DFT results

- tetragonal Na₃In₄Te₈ in P422, no. 89: r2SCAN+rVV10 atomic volume 32.2 Å^3/atom
- LiBeBN2 in Pmm2: DFT (r2SCAN) atomic volume 9.8 Å^3/atom
- RbVMoO6 in Pnma: DFT (r2SCAN) atomic volume 15.2 Å^3/atom
- trigonal SrIr₂As₂ in P3₂21, no. 154: DFT (r2SCAN) atomic volume 20.7 Å^3/atom
- Bi2GeI2 in R-3m: rev-vdW-DF2 atomic volume 36.9 Å^3/atom
- rhombohedral lead scandium tantalum oxide: DFT (r2SCAN) atomic volume 13.6 Å^3/atom
- famatinite (Cu₃SbS₄): hybrid DFT (HSE06) atomic volume 19.7 Å^3/atom [measured: volume 19.49 Å³/atom (diffraction)]
- rhombohedral Zr₃Fe₈Si in R3̄m, no. 166: DFT (r2SCAN) atomic volume 14.2 Å^3/atom
- Cs2PtHg in R3m: DFT (r2SCAN) atomic volume 47.1 Å^3/atom
- rhombohedral Li₅MgGaAl in R3m, no. 160: DFT (r2SCAN) atomic volume 17.1 Å^3/atom
- NaAgTe6 in Pm-3m: r2SCAN+rVV10 atomic volume 29.1 Å^3/atom
- NaLaGeI6 in P312: r2SCAN+rVV10 atomic volume 40.1 Å^3/atom
- Zr3Pt in Pm-3n: DFT-LDA atomic volume 19.1 Å^3/atom
- rhombohedral CaBr₂ (calcium dibromide) in R3̄m, no. 166: r2SCAN+rVV10 atomic volume 32.2 Å^3/atom [measured: CaBr2 (Pnnm): volume 32.74 Å³/atom (diffraction)]
- IrI2Cl in C2/m: r2SCAN+rVV10 atomic volume 30.6 Å^3/atom
- hexagonal IrB (iridium monoboride) in P6̄m2, no. 187: DFT (r2SCAN) atomic volume 10.8 Å^3/atom
- orthorhombic NaCuZrSe₃ in Pnma, no. 62: DFT (r2SCAN) atomic volume 22.5 Å^3/atom
- antiperovskite Mn₃SnN in Pm3̄m, no. 221: DFT (r2SCAN) atomic volume 13.7 Å^3/atom
- trigonal Mg₃ZrN₂ in P3̄m1, no. 164: DFT (r2SCAN) atomic volume 15.2 Å^3/atom
- trigonal HgGaSe in P3m1, no. 156: DFT (r2SCAN) atomic volume 28.3 Å^3/atom
- Tl2AgCuS2 in Pccm: DFT (r2SCAN) atomic volume 22.7 Å^3/atom
- monoclinic NaGaS₂ in C2/c, no. 15: DFT (r2SCAN) atomic volume 21.7 Å^3/atom
- LiSiBO4 in I-4: DFT (r2SCAN) atomic volume 9.4 Å^3/atom [measured: volume 9.29 Å³/atom (diffraction)]
- monoclinic TlSeH in P2₁/m, no. 11: DFT (r2SCAN) atomic volume 24.6 Å^3/atom